DFT results

compound  space group  case  theory  remark  result  experiment
Cd2SnGeO6  R3  -  LDA  -  calculated bandgap 1.46 eV  -
ScGa$_3$O$_6$  Cm  +2.4% biaxial strain in the (001) plane, other dimensions held  PET-OMat-S (machine-learned potential)  -  energy relative to the unstrained structure 5.991 meV atom⁻¹; ⟨σ$_∥$⟩ (tension positive) 2.306 GPa  -
ordered Sn$_{0.2}$Si$_{0.8}$C  I$\bar{4}$m2  -  LDA  -  calculated bandgap 1.07 eV  -
open-framework Si (Si24)  -  -1.5% biaxial strain in the (001) plane  SCC-DFTB (tight binding)  without LO-TO splitting  highest phonon wavenumber at q = 0 (without LO–TO splitting) 536 cm⁻¹  unstrained Si (diamond, Fd-3m): highest zone-centre phonon 520.2 cm⁻¹ (single crystal, 298 K, Raman scattering)
LaZn$_2$  Imma  -  PBEsol  -  V/N 21.1 Å³ per atom  volume 23.00 Å³/atom (diffraction)
α-Sn  -  -1.5% biaxial strain in the (001) plane  PBEsol  -  lowest optical-branch frequency at the BZ center (negative for an imaginary mode) 185.2 cm⁻¹  -
ZrSiO$_4$  I4$_1$md  -  vdW-DF2  -  calculated direct gap E$_g$,dir 2.934 eV  -
HfTaC$_2$  P2/m  -  PBEsol  -  near-Fermi-level density of states (DOS, window half-width ≈ 0.4 eV) 0.260 states/eV per atom  -
GeSc$_2$Se$_2$Te$_2$  R$\bar{3}$m  at 1 GPa  LDA  -  V/N 26.1 Å³ per atom  -
SrMgGe  F-43m  -  SevenNet-l3i5 (machine-learned potential)  -  bulk modulus B$_0$ 39 GPa  -
CdAs$_2$O$_6$  P$\bar{3}$1m  on the lattice of MnAs2O6  PET-OMat-S (machine-learned potential)  -  lowest optical-branch frequency at the BZ center (negative for an imaginary mode) 143.1 cm⁻¹  -
Mn2PCl  P3m1  spins alternating (11-20) planes  RPBE+U  -  total magnetic moment per atom 0.00 μB per atom  -